Simulation summary

Task: estimate the r2SCAN meta-GGA result for Co2NiSb6 in P-31m.
Answer: formation energy from the elements -0.1 eV/atom

Q: What does r2SCAN meta-GGA give for trigonal TiNi3Al2 in P-3m1, No. 164?
A: The R(450 nm) is 50 %, the R(550 nm) is 44 %, the R(633 nm) is 45 % and the R(650 nm) is 44 %.

Q: What does r2SCAN meta-GGA give for tetragonal La2IrPt3Si4 in P-4m2, No. 115?
A: The n(La 5d) per atom summed over filled states is 2.3, the EF-referenced center of mass of the occupied La 5d partial DOS is -3.06 eV, the n(La 4f) per atom summed over filled states is 0.2, the EF-referenced center of mass of the occupied La 4f partial DOS is -2.41 eV, the n(Ir 5d) per atom summed over filled states is 8.0 and the EF-referenced center of mass of the occupied Ir 5d partial DOS is -3.41 eV.

Task: estimate the r2SCAN meta-GGA result for orthorhombic Sc5Rh2 in Ibam, No. 72.
Answer: average volume per atom 20 Å3/atom

Q: What does r2SCAN+rVV10 give for C10H14CoN2O10P2 in P21/c?
A: The average Bader volume per N atom is 9.8 Å^3, the average Bader volume per H atom is 4.1 Å^3, the average Bader volume per Co atom is 9.1 Å^3, the average Bader volume per C atom is 11.3 Å^3, the average Bader volume per P atom is 3.2 Å^3 and the average Bader volume per O atom is 16.2 Å^3.

In experiments on SrCaPb (Pnma), the volume is 35.84 Å³/atom (diffraction).
Task: estimate the r2SCAN meta-GGA result for SrCaPb in Pnma.
Answer: average volume per atom 36 Å3/atom

Task: estimate the r2SCAN meta-GGA result for tetragonal NaRh2GeAs in I4mm, No. 107.
Answer: ρλ along the worst axis 23.3 ×10⁻¹⁶ Ω m²

Task: estimate the r2SCAN shifted to the HSE06 gap result for SrWON2 in Pmc21.
Answer: calculated absorption onset relative to the band gap 1.01 eV, direct-transition absorption onset at α = 10 × 10⁴ cm⁻¹ 2.54 eV, direct contribution to the absorption coefficient at 589 nm 0.31 per μm and limiting efficiency of a 0.5-micrometre-thick solar cell based on the direct absorption spectrum 9.2 %

Q: What does r2SCAN meta-GGA give for hexagonal Mg5Ag4 in P63/mcm, No. 193?
A: The real permittivity ε′ at 633 nm is -26 and the imaginary permittivity ε″ at 633 nm is 15.

Task: estimate the r2SCAN meta-GGA result for rhombohedral Au2GeSb in R-3m, No. 166.
Answer: intraband plasma frequency 8.90 eV, root-mean-square Fermi velocity 12.7 ×10⁵ m/s, ρλ 8.18 ×10⁻¹⁶ Ω m², plasma frequency along the direction where it is lowest 8.35 eV, largest principal plasma frequency 9.17 eV and ρλ product along the best axis 7.77 ×10⁻¹⁶ Ω m²

Q: What does r2SCAN meta-GGA give for orthorhombic Cs2AlF5 in Pmn21, No. 31?
A: The effective hole mass parallel to a is 28 m_e.

Task: estimate the r2SCAN meta-GGA result for monoclinic Ag2AuZnGa in P21/m, No. 11.
Answer: small-sphere absorption in water over the 400–700 nm range 13 μm²/μm³ and small-sphere absorption in water over the 700–1350 nm range 2.9 μm²/μm³